Calculated properties

* CaLi2AlS4 (I-42m): HSE06 calculated electronic band gap 0.00 eV
* La2Ni3Ge (P-6m2), biaxially strained by -0.5% in the (0001) plane: HSE06 calculated electronic band gap 0.00 eV
* Ba4SbI4Cl (Immm): PBEsol0+SOC calculated electronic band gap 2.35 eV
* antiperovskite Ba3SnO (Pm-3m): HSE06 calculated electronic band gap 0.00 eV
* Pb4SnSTe4 (R-3m): B3PW91 calculated electronic band gap 1.04 eV
* SrTa2O6 (P4/mmm): HSE06 calculated electronic band gap 3.56 eV; vs measured: SrTa2O6 (Pnma): band gap = 4.4 eV (powder, diffuse-reflection absorption spectroscopy)
* SiSnO4 (P21/c): HSE06 calculated electronic band gap 4.12 eV
* Li4Se3S (P3m1), +3.6% shear, axes [0001] and [11-20]: HSE06 calculated electronic band gap 1.32 eV
* CuAu-ordered CuAlSe2 (P-4m2): HSE06 calculated electronic band gap 2.15 eV; vs measured: CuAlSe2 (chalcopyrite, I-42d): band gap = 2.7 eV (direct)
* AlTe (R-3m), initially R-3m: r2SCAN+D3(BJ) calculated electronic band gap 1.27 eV
* Cs2PdF3Cl (Amm2): HSE06 calculated electronic band gap 3.96 eV
* YbCo2 (I4_1/amd): HSE06 calculated electronic band gap 0.00 eV